CaCoO2 (No. 123), under uniaxial strain of +0.8% in the [100] direction / rigid-ion Morse (force field) / energy relative to the unstrained cell 0.440 meV/atom / uniaxial stress, positive in tension 1.428 GPa
rock-salt niobium(IV) carbide (No. 225) / PW91 / volume 11.2 Å³/atom; vs measured: volume 11.16 Å³/atom (diffraction)
CdMg2ZnTe4 (No. 111), +2% strain along [100], no Poisson relaxation / PBEsol / energy relative to the unstrained cell 1.917 meV/atom / uniaxial stress, positive in tension 1.029 GPa
o-hafnium dioxide (No. 29), under uniaxial strain of -1.6% in the [010] direction / PET-MAD-S 1.6+D3(BJ) (machine-learned potential) / volume 11.0 Å³/atom; vs measured: unstrained HfO2 (P21/c): volume 11.53 Å³/atom (diffraction)